Simulation summary

compound	symmetry	system	method	remark	work function [eV]	experimental value
Mg2La8In intermetallic	C2/m, monoclinic	(001) slab, 15.2 Å thin film	PBEsol	-	3.1	-
Hf3NiGe2 (hafnium nickel germanide)	Pnma, orthorhombic	(100) slab, 10.6 Å thin film	r2SCAN	-	4.3	-
Fe4Pd4Ni intermetallic	I4/mmm, tetragonal	(001) slab, 3.6 Å thin film	PBEsol	-	4.7	-
Nb2W3Mo4 intermetallic	P-3m1, trigonal	(11-20) slab, 8.9 Å thin film	PBEsol	-	4.6	-
Hf2Pd2Au intermetallic	-	(001)-oriented slab, film thickness ~10 Å, plane indexed on the ordered lattice, Ag replacing the outermost Au atoms	HSE06	-	4.2	-
BaCa2Zn2Ga2	R-3m	(11-20) surface, 11.4 Å film	r2SCAN+SOC	-	3.2	-
ScRuIn intermetallic	I4mm, tetragonal	(110) slab, 11.8 Å thin film	HSE06	doubtful	4.1	-
ScTiP	P4/nmm	(100) surface, 13.0 Å film	HSE06	-	3.8	-
NiS2	Pnnm	(100) surface, 13.6 Å film	LDA	-	5.1	-
ZrIrCoZn intermetallic	F-43m, cubic	(110) slab, 8.7 Å thin film	HISS+SOC	-	4.1	-
MoVC2 (molybdenum vanadium carbide)	-	(10-10)-oriented slab, thickness: approx. 10 Å	PBEsol	-	4.6	-
PtAuSn4 intermetallic	P4/mmm, tetragonal	(101) slab, 7.6 Å thin film	N12	-	3.7	-
ScHCl	R-3m, rhombohedral	ultrathin sheet, layer number N = 1	r2SCAN+D3(BJ)	-	3.7	-
(101) iron disilicide surface	P4/mmm, tetragonal	11.9 Å thin film	r2SCAN	-	4.6	FeSi2 (Cmce): work function = 4.7 eV (film, ultraviolet photoelectron spectroscopy)
Sc3AuAl2 intermetallic	P4/mmm, tetragonal	(110) slab, 9.6 Å thin film	HLE17	-	4.0	-
Cr2SbTe6	P-31m	(11-20) surface, 3.5 Å film	r2SCAN	not the ground state	4.8	-
BaSrMgIn intermetallic	F-43m, cubic	(110) slab, 11.7 Å thin film	r2SCAN+D3(BJ)	-	2.3	-
TaCo intermetallic	Cmcm, orthorhombic	(010) slab, 4.1 Å thin film	AM05	-	3.4	-
HfTaC2 (hafnium tantalum carbide)	P4/nmm, tetragonal	(100) slab, 9.6 Å thin film	r2SCAN	-	3.6	-
Ti2GaGe3 (titanium gallium germanide)	-	(010)-oriented slab, film thickness ~11 Å, plane indexed on the ordered lattice, Hf replacing the outermost Ti atoms	SCAN+rVV10	-	4.7	-
Ru2RhAl3	P4/mmm	(110) surface, 4.2 Å film	r2SCAN+D3(BJ)	-	4.8	-
HfGaAl intermetallic	P4/nmm, tetragonal	(100) slab, 7.7 Å thin film	r2SCAN	-	4.2	-
Mn3Fe2Co2 intermetallic	R-3m, rhombohedral	(11-20) slab, 4.8 Å thin film	PBEsol	doubtful	4.6	-
(100) Rb3O4F surface	I4/mmm, tetragonal	10.1 Å thin film	LDA	-	3.8	-